As measured, YCrO4 (I41/amd) has a volume of 13.17 Å³/atom (diffraction). r²SCAN gives zircon-type YCrO4 a mean atomic volume of 13 Å³ per atom.
PET-OMat-S (machine-learned potential) predicts that HfTiCo2B6 (space group Amm2, no. 38) (SL with (m, n) = (1, 1)) has a mean atomic volume of 9 Å³ per atom.
Experimentally, BaS3 (P21212) has a volume of 24.16 Å³/atom (diffraction). PET-MAD-S 1.6 (machine-learned potential) predicts that BaS3 (space group Aea2, no. 41) has a mean atomic volume of 29 Å³ per atom.
r²SCAN predicts that IrRh2Al3 (space group P4/mmm, no. 123) has a mean atomic volume of 13 Å³ per atom.
HSE predicts that Au4CuIn (space group Cmmm, no. 65) has a mean atomic volume of 17 Å³ per atom.
SevenNet-l3i5 (machine-learned potential) predicts that Hf2ZrTiN2 (space group Pm) (1 + 1 superlattice) has a mean atomic volume of 15 Å³ per atom.
HISS gives BaSr3In4As4 (space group I4mm, no. 107) a mean atomic volume of 32 Å³ per atom.
PET-MAD-S 1.6 (machine-learned potential) predicts that GeScBiS2Te2 (space group Imm2, no. 44) (SL with (m, n) = (1, 1)) has a mean atomic volume of 28 Å³ per atom.